Crystal & Symmetry & System & Method & Remark & Atomic volume [A^3/atom] & measured \\
\hline
CoPd5 & Cmmm & at 5 GPa & PET-OMat-S (machine-learned potential) & - & 14.3 & - \\
tetragonal Br$_{5}$ClCs$_{2}$Hf & No. 107 & - & HSE06 & - & 37.5 & - \\
tetragonal strontium lutetium iron oxide SrLuFe$_{2}$O$_{5}$ & No. 123 & - & r2SCAN & - & 12.0 & - \\
orthorhombic ordered EuMg$_{0.5}$Zn$_{0.5}$Al$_{3}$ & No. 21 & biaxial ε$_{∥}$ = +3%, (100) plane & HISS & - & 23.0 & - \\
cubic intermetallic Mn$_{2}$CoIn & No. 216 & - & SOGGA & doubtful & 13.1 & - \\
CrCo3S4 & P-43m & - & PBEsol & - & 16.0 & - \\
hexagonal intermetallic Ru$_{9}$Al & No. 187 & biaxial ε$_{∥}$ = -0.5%, (11$\bar{2}$0) plane & PET-OMat-S (machine-learned potential) & - & 13.7 & - \\
orthorhombic CCrN$_{2}$Ti$_{2}$ & No. 42 & at a pressure of 12 GPa & PBEsol & - & 8.8 & - \\
γ-iron disilicide & - & - & rSCAN & - & 12.8 & FeSi2 (P4/mmm): volume 12.88 Å³/atom (diffraction) \\
2H-NbSe2 & P63/mmc & +1.5% uniaxial strain along [1-100] & HSE06+D3(BJ) & - & 20.7 & unstrained NbSe2 (P63/mmc): volume 21.44 Å³/atom (diffraction) \\
B2 CoGa & - & biaxial ε$_{∥}$ = -0.75%, (111) plane & HSE06 & - & 11.3 & unstrained CoGa (Pm-3m): volume 11.98 Å³/atom (diffraction) \\
trigonal ordered Ge$_{0.5}$Sn$_{0.5}$STe & No. 164 & - & LDA & - & 23.9 & - \\
rhombohedral ordered Hf$_{0.75}$Zr$_{0.25}$O$_{2}$ & No. 166 & - & MACE-MPA-0+D3(BJ) (machine-learned potential) & - & 10.9 & - \\
tetragonal copper gallium telluride CuGa$_{2}$Te$_{4}$ & No. 111 & - & PBEsol & - & 28.3 & - \\
tetragonal silver gallium arsenide Ag$_{5}$GaAs & No. 123 & - & PBEsol & - & 17.8 & - \\
monoclinic H$_{2}$ILi & No. 11 & biaxial ε$_{∥}$ = +1.5%, (001) plane & PET-MAD-S 1.6+D3(BJ) (machine-learned potential) & - & 19.3 & - \\
tetragonal cobalt(III) oxyfluoride & No. 92 & parallel spin alignment & r2SCAN & - & 9.7 & - \\
ZnWO4 & I41/a & - & r2SCAN & - & 11.2 & ZnWO4 (P2/c): volume 11.07 Å³/atom (293 K, diffraction) \\
tetragonal intermetallic Ti$_{2}$Cr & No. 139 & biaxial ε$_{∥}$ = +1.5%, (001) plane & MACE-MPA-0 (machine-learned potential) & - & 15.1 & - \\
cubic C$_{4}$H$_{12}$Br$_{4}$FeP & No. 216 & - & CHGNet 0.3.0+D3(BJ) (machine-learned potential) & - & 13.9 & - \\
trigonal As$_{2}$In$_{3}$Sb & No. 164 & under uniaxial strain of +1.2% in the [0001] direction & MS-B86bl & - & 24.8 & - \\
rhombohedral intermetallic Ti$_{2}$CuAl$_{2}$ & No. 160 & under uniaxial strain of +2% in the [0001] direction & r2SCAN & - & 15.9 & - \\
monoclinic MoO$_{5}$P & No. 15 & at a pressure of 8 GPa & MACE-MPA-0 (machine-learned potential) & - & 11.5 & MoO5P (Cc) at ambient pressure: volume 12.23 Å³/atom (300 K, diffraction) \\
triclinic scandium bismuth oxide ScBiO$_{3}$ & No. 2 & - & SevenNet-l3i5 (machine-learned potential) & - & 15.2 & ScBiO3 (C2): volume 13.73 Å³/atom (diffraction) \\